First-principles data

Calculations on boron nitride (space group F-43m, #216) with revPBE+D3 yield an ω_max(Γ) with LO-TO splitting of 1289 cm⁻¹ and a LO phonon frequency at Γ of 1289 cm⁻¹. Measurements on BN (F-43m) find a zone-centre LO phonon of 1306 cm⁻¹ (cubic, 298 K, Raman scattering).

Calculations on Ba5Ta4O15 (space group P-3m1) with B3LYP yield an ion-clamped dielectric constant of 4.12.

With revPBE+D3, we obtain for pentavanadium trisilicide (space group I4/mcm, #140) a volume per atom of 12 Å3/atom. Measurements on V5Si3 (I4/mcm) find a volume of 13.21 Å³/atom (diffraction).

With r2SCAN with spin-orbit coupling, we obtain for gallium antimonide (at the r2SCAN+rVV10 geometry) (remark: by independent particles and with the shift to HSE06's gap) an ion-clamped dielectric constant of 13.9. As measured, GaSb (F-43m) has an electronic permittivity of 14.4 (optical dielectric constant).

Calculations on alpha-zirconium with BEEF-vdW yield a volume per atom of 23 Å3/atom. As measured, it has a volume of 23.28 Å³/atom (diffraction).

With G0W0 from PBE, we obtain for RbCu2VS4 (space group Ama2, #40) (at the r²SCAN equilibrium geometry) a computed band gap of 2.1 eV. Measurements on it find a band gap of 1.45 eV (optical measurement).

With PBE+D3, we obtain for CsGdCdSe3 (space group Cmcm) a lattice parameter along the a axis of 4.265 angstrom, a length of lattice vector b of 15.829 angstrom and a c of 11.097 angstrom. As measured, it has a = 4.278, b = 15.832, c = 11.155 Å (153 K, diffraction, on the paper's own axes).

Calculations on CsErZnTe3 (space group Cmcm, #63) with revPBE+D3 yield a formation energy per atom of -1.0 eV/atom.

Calculations on NaCl-type sodium hydride with PBE yield a volume per atom of 14 Å3/atom. In experiments on it, the volume is 14.53 Å³/atom (diffraction).

With revPBE, we obtain for Ba2B10O17 (space group P-1, #2) (remark: it relaxed far from the starting structure) a volume per atom of 12 Å3/atom. Measurements on Ba2B10O17 (P-1) find a volume of 10.64 Å³/atom (296 K, diffraction).

Calculations on ZnMoO4 (space group P-1) with PBE+D3 (remark: D3 may have made this false) yield a lattice parameter along the a axis of 6.986 angstrom, a length of lattice vector b of 8.396 angstrom, a c of 9.692 angstrom, a lattice angle α of 96.81 degrees, a β angle of 106.78 degrees and a unit-cell parameter γ of 101.65 degrees.

With vdW-DF-cx, we obtain for Ba(IO3)2·H2O (space group C2/c, #15) a volume per atom of 15 Å3/atom. Experimentally, it has a volume of 14.91 Å³/atom (diffraction).

With r2SCANh, we obtain for spinel manganese ferrite (space group Fd-3m, #227) a formation energy per atom of -1.9 eV/atom. Experiment gives it a formation enthalpy of -1226 kJ/mol (cubic, 298 K).

With PBEsol, we obtain for NaCl-type strontium oxide an ion-clamped dielectric constant of 3.87. As measured, it has an electronic permittivity of 3.31 (square of refractive index).

Calculations on paraelectric antimony sulfoiodide with r2SCAN+rVV10 yield a lattice parameter along the a axis of 8.633 angstrom, a length of lattice vector b of 4.087 angstrom and a c of 10.227 angstrom. In the lab, it shows a = 8.533, b = 4.104, c = 10.142 Å (powder, 300 K, synchrotron XRD, on the paper's own axes).

With BLYP, we obtain for FeB-type MnB (space group Pnma) a magnetic moment of 0.9 μB per atom. When it is measured, the saturation moment per atom is 0.915 μB (orthorhombic FeB-type, ceramic, 5 K, SQUID magnetic hysteresis).